Computed values

At the GGA-PBEsol level, manganese tantalum oxide (MnTa2O6) in C2/m, no. 12 shows a net magnetization of 0.56 μ_B/atom.
At the r2SCAN+rVV10+SOC level, NbMoSe3Te in P3m1, no. 156 (remark: doubtful: a missing or small moment may come from starting with too little spin, or none) shows a net magnetization of 0.01 μ_B/atom.
According to MGGAC, manganese zinc telluride (MnZnTe2) in P-4m2, no. 115 has a net magnetization of 0.00 μ_B/atom.
At the vdW-DF-C09 level, silver iron tin sulfide (Ag2FeSnS4) in Fmm2, no. 42 shows a net magnetization of 0.00 μ_B/atom.
According to HSE, Eu4O4SeS in C2/m, no. 12 has a net magnetization of 2.40 μ_B/atom.
According to r2SCAN+rVV10, Nb2Mn3Ge in R-3m has a net magnetization of 0.78 μ_B/atom.
According to HISS, CoRhIn2O8 in P-1 has a net magnetization of 0.33 μ_B/atom.
At the r²SCAN level, intermetallic TiAg5 in P4/mmm, no. 123 (at the lattice parameters of ZrAg5) shows a net magnetization of 0.23 μ_B/atom.
At the LAK level, La2Cr2O3Te2 in I4/mmm, no. 139 (remark: not the ground state) shows a net magnetization of 0.89 μ_B/atom.
At the GGA-PBEsol level, sodium chromium hydride (Na3CrH6) in R-3, no. 148 shows a net magnetization of 0.30 μ_B/atom.
At the GGA-PBEsol level, L12 CrPd3 (strained +2.25% in shear between [110] and [001]) (remark: not the ground state) shows a net magnetization of 0.62 μ_B/atom.
When unstrained MnCoNiSn (F-43m) is measured, the saturation moment per atom is 1.2 μB (5 K, magnetisation isotherm to 50 kOe). According to AM05, quaternary Heusler MnCoNiSn in F-43m, no. 216 ((001) biaxial strain, ε = -1%) has a net magnetization of 1.18 μ_B/atom.
According to HSE, Ni3In in P63/mmc (+4.5% biaxial strain in the (11-20) plane) has a net magnetization of 0.53 μ_B/atom.
According to r2SCAN+rVV10, Y2RuFeZn in Imm2 has a net magnetization of 0.43 μ_B/atom.
At the HSE level, CuAu-I-type MnPd ((001) biaxial strain, ε = -0.5%) shows a net magnetization of 0.00 μ_B/atom.
According to TASK, lead molybdenum fluoride (PbMoF6) in R-3m, no. 166 (at the lattice parameters of BaMoF6) has a net magnetization of 0.25 μ_B/atom.
At the mBEEF level, intermetallic PdNi2Ga in P4/mmm, no. 123 shows a net magnetization of 0.25 μ_B/atom.
At the PBEsol+SOC level, barium vanadium nickel phosphide (BaVNiP2) in I-4m2, no. 119 shows a net magnetization of 0.19 μ_B/atom.
According to LDA+SOC, intermetallic Mn3CoSn8 in P422, no. 89 has a net magnetization of 0.16 μ_B/atom.
According to PBEsol+U, GdCuMnGe2 in I-4m2 (-1.2% biaxial strain in the (100) plane) has a net magnetization of 2.04 μ_B/atom.
At the WC level, intermetallic FePdCu2 in P4mm, no. 99 (uniaxially strained by -2% along [100]) shows a net magnetization of 0.76 μ_B/atom.
At the BEEF-vdW level, RbCeS2 in R-3m shows a net magnetization of 0.25 μ_B/atom.
In the lab, BiFeO3 (perovskite) shows a saturation moment per atom of 0.01 μB (in a saturating field, 5 K, weak ferromagnetism of canted antiferromagnet, epitaxial film, SQUID magnetometry). At the AM05 level, rhombohedral BiFeO3 in R3c, no. 161 shows a net magnetization of 0.00 μ_B/atom.
According to r2SCAN+rVV10, Au2MnGeS4 in I-4, no. 82 has a net magnetization of 0.00 μ_B/atom.